First-principles data

r2SCAN+D3(BJ) run on Fr2BaSrF6 [Fm-3m], +2% biaxial strain in the (111) plane finished: volume = 24 Å³/atom
LC-ωPBE run on TaNO [I4₁md, no. 109], -3% (001) biaxial strain finished: volume = 13 Å³/atom; vs measured: unstrained TaNO (P21/c): volume 10.66 Å³/atom (diffraction)
rVV10 run on SnMgSe₂ [P6₃mc, no. 186], uniaxially strained by -0.8% along [11̄00] finished: volume = 29 Å³/atom
GGA-PBEsol run on FeCuN [P4/nmm, no. 129] finished: volume = 10 Å³/atom